compound  symmetry  system  method  volume [Å³ per atom]  experiment
normal spinel Mg2SnO4  Fd-3m  -  DFT (r2SCAN)  11.2  -
Hf2Sn  I4/mmm, tetragonal  -  hybrid DFT (HSE06)  21.8  -
PbNb2GaSb2  P-4m2, tetragonal  -  PET-OMat-S (machine-learned potential)  21.3  -
Sn4S2Se5Te  P3m1, trigonal  -  rVV10  26.9  -
PdAg7  Fm-3m, cubic  -  hybrid DFT (HSE06)  17.3  -
Sr4NiPtCu2P4  Imm2, orthorhombic  -  WC  20.3  -
SrPd2In  R-3m, rhombohedral  -  DFT-PBEsol  23.3  -
Ti6N  Cmmm, orthorhombic  -  MACE-MPA-0 (machine-learned potential)  15.1  -
Cd3ZnO4  P-43m  -  DFT (r2SCAN)  15.0  -
V4Co4SiGe3  P-43m, cubic  at 4 GPa  DFT-PBEsol  13.1  -
Ir7Al  Fm-3m, cubic  -  r²SCAN+rVV10  14.1  -
boron monoselenide  R-3m, rhombohedral  -  r²SCAN+D3(BJ)  16.2  -
GaTaO4  Cmmm  -  MACE-MPA-0 (machine-learned potential)  11.3  -
Si2GeSn  Cm  -  hybrid DFT (HSE06)  19.2  -
metallic rhodium  R-3m, rhombohedral  -  DFT (LDA)  13.3  Rh (Fm-3m): volume = 13.75 Å³/atom (diffraction)
InAl4SbAs4  Imm2, orthorhombic  -  DFT (r2SCAN)  25.2  -